HISS predicts that trigonal Al1 Ga2 Ge3 P3 S3 (P31m) has a calculated energy band gap of 1.89 eV.

GGA-PBEsol predicts that tetragonal NbAs (niobium arsenide) (I41md) (+5.4% shear strain between [100] and [001]) has a calculated energy band gap of 0.00 eV. Experimentally, unstrained NbAs (I41md) has a band gap of 0 eV (a metal, no gap).

SG4 predicts that cubic In1 Rh2 Zn1 (Fm-3m) has a calculated energy band gap of 0.00 eV.

vdW-DF gives thortveitite-type In2Ge2O7 (C2/m) (+1.5% biaxial strain in the (001) plane, other dimensions held) a calculated energy band gap of 1.03 eV. Experimentally, unstrained In2Ge2O7 (C2/m) has a band gap of 4.43 eV.

LDA predicts that rhombohedral Ga3 In2 P2 Sb3 (R3m) has a calculated energy band gap of 0.00 eV.

HSE predicts that orthorhombic TiSiO4 (titanium orthosilicate) (Cmmm) (at 5 GPa) has a calculated energy band gap of 2.69 eV.

GGA-PBEsol predicts that monoclinic Bi1 Ir1 P1 (P21/c) (remark: doubtful: the gap is so narrow that the bands may be crossed or inverted) has a calculated energy band gap of 0.09 eV.

HSE predicts that TiZrB2 (Amm2) (on the lattice of TiTaB2) has a calculated energy band gap of 0.00 eV.